| Compound | Symmetry | Case | Functional | Result | measured |
|---|---|---|---|---|---|
| monoclinic lithium indium chloride | - | - | DFT (PBEsol) | net moment 0.00 μB per atom | - |
| quadruple perovskite SrCu3Fe4O12 | Im-3 | - | DFT (r2SCAN) | net moment 0.65 μB per atom | - |
| BaMnO2 | P3121 | double counting: following, kelvin: 600 | PBEsol+DMFT at 600 K, paramagnetic | gap of the paramagnet by DMFT 2.5 eV; paramagnet's largest lasting local moment along one axis by DMFT 4.7 μB; largest instantaneous local moment along one axis by DMFT 4.77 μB | - |
| LiPbGaF6 | P-31c | - | DFT (r2SCAN) | density 5.43 g/cm³; energy above competing phases -2 meV/atom; cohesive energy 4.27 eV/atom | - |
| NaHg | Cmcm | - | DFT (r2SCAN) | energy of formation -0.27 eV per atom | formation enthalpy = -43 kJ/mol (298 K) |
| GdRh3B2 | P6/mmm | - | DFT (r2SCAN) | shear modulus 68 GPa; Young's modulus 186 GPa | - |
| ReIrSi2 | P2_1 | - | r2SCAN+rVV10 | net moment 0.00 μB per atom | - |
| TeS7Cl2 | Cm | - | r2SCAN+D4 | volume 30.4 Å³ per atom | TeS7Cl2 (Pnma): volume = 26.49 Å³/atom (diffraction) |
| Sc2SnTe | R-3m | - | DFT (PBE) | density 5.40 g/cm³; energy above competing phases 43 meV/atom; cohesive energy 4.32 eV/atom; states at Fermi level 0.253 per eV per atom | - |
| K4CdAs2 | R-3m | - | r2SCAN+rVV10 | shear modulus 8 GPa; Young's modulus 21 GPa | - |
| TlReCl6 | F-43m | - | DFT (r2SCAN) | volume 29.1 Å³ per atom | - |
| MnCrO2(OH)2 | Fdd2 | - | r2SCAN+U | magnetisation 0.18 T; lead of parallel spins over the best other order -26 meV per magnetic atom | - |